Pt5CuP (space group P4/mmm) by PBEsol → density of states within about 0.4 eV of the Fermi level 0.749 states/eV per atom
Ca3Ga4Al2 (space group C2/m), neutral carbon in an interstitial position (C_i), simulation box of 27 atoms by r²SCAN-L → density of states within about 0.4 eV of the Fermi level 0.370 states/eV per atom
PtCo2NiIrAl5 (space group Cm) by PBEsol → density of states within about 0.4 eV of the Fermi level 0.488 states/eV per atom, spin polarisation near the Fermi level 3.22 %, largest spin moment on one atom 0.730 μB, energy of mixing from PtCo2Ni2Al5 and PtCo2Ir2Al5 in the R3m structure 2.110 meV/atom
KReBr6 (space group R-3), ruthenium substituting for rhenium (RuRe), 1 of 4 replaced by PBEsol → spin polarisation near the Fermi level 40.23 %
Pb2O3 (space group R-3), (11-20) surface, 11.5 Å film by optPBE-vdW → electron affinity 4.93 eV
CoIn8 (space group P31m), neutral indium vacancy (VIn) (next to 1 Co and 8 In), indium-rich, 27 atoms/cell by SevenNet-l3i5 (machine-learned potential) → formation energy 0.26 eV
VCo3 (space group Pm-3m) by MACE-MPA-0 (machine-learned potential) → volume 11.0 Å³/atom; vs experiment: VCo3 (P6/mmm): volume 11.21 Å³/atom (diffraction)
Zr3Ta4C7 (space group Cm), hafnium substituting for zirconium (HfZr) (site 2 of 3), 1 of 9 replaced by r2SCAN → substitution energy -0.16 eV
Na3Tl2Br5 (space group C2/m), neutral bromine vacancy (VBr) (4-fold site), simulation box of 30 atoms by BEEF-vdW → calculated widest gap near the Fermi level 2.537 eV, calculated gap between filled and empty levels 0.329 eV
CaLa2Pd(1 1 0) surface (space group Pnma), 9.0 Å slab by HSE06 → calculated band gap 0.00 eV
Sr2La4Sn3O2 (space group I4/mmm), neutral strontium-on-lanthanum antisite (SrLa), 33-atom supercell, referenced to the pure elements by HSE06 (remark: doubtful: it includes the strain energy of another functional's geometry) → formation energy 0.72 eV
ScAu4Zn3 (space group P4/mmm), neutral gold vacancy (VAu), 32-atom supercell, referenced to the pure elements by PBEsol → formation energy 0.89 eV
magnesium tetraboride (space group Pnma), tantalum substituting for magnesium (TaMg), 1 of 8 replaced by LDA (remark: doubtful: it includes the strain energy of another functional's geometry) → substitution energy 2.55 eV
Ca2RhZn3(10-10) surface (space group P63/mmc), 9.2 Å slab by PBEsol → density of states within about 0.2 eV of the Fermi level 0.568 states/eV per atom
Mo5Sb4 (space group I4/m), tin substituting for antimony (SnSb), 1 of 12 replaced by PBEsol → density of states within about 0.4 eV of the Fermi level 0.621 states/eV per atom
ScTaAu8 (space group P4/m) by AM05 (remark: doubtful: it includes the strain energy of another functional's geometry) → energy of mixing from TaAu4 and ScAu4 in the I4/m structure -26.65 meV/atom
Si4C (space group C2), phosphorus substituting for silicon (PSi) (site 4 of 5), 1 of 32 replaced by LDA (remark: doubtful: it includes the strain energy of another functional's geometry) → substitution energy 0.89 eV
CaIrGaAl (space group R3m), (11-20) surface, 12.8 Å film by PBEsol → density of states within about 0.2 eV of the Fermi level 0.488 states/eV per atom
Pt5Al(0 1 0) surface (space group Cmmm), 17.5 Å slab by r2SCAN → density of states within about 0.2 eV of the Fermi level 0.718 states/eV per atom
RuCoNiCu2Al5 (space group Amm2) by r2SCAN → volume 12.5 Å³/atom
MgCd4Se2Te3 (space group Cm) by PBEsol → bulk modulus 44 GPa
YAu2Ga2 (space group I4/mmm) by optB86b-vdW (remark: doubtful: it includes the strain energy of another functional's geometry) → formation energy -0.60 eV/atom
InGa2TeSe2 (space group P3m1), bismuth substituting for tellurium (BiTe) (site 2 of 2), 1 of 8 replaced by rVV10 (remark: doubtful: the moment doesn't fit the electron count, so bands are partly filled on this k-mesh) → calculated gap between filled and empty levels 0.000 eV
LaScNi10 (space group Pmmm), neutral lanthanum-on-nickel antisite (LaNi) (site 1 of 5), 24-atom supercell, referenced to the pure elements by r²SCAN+rVV10 (remark: doubtful: it includes the strain energy of another functional's geometry) → formation energy 1.73 eV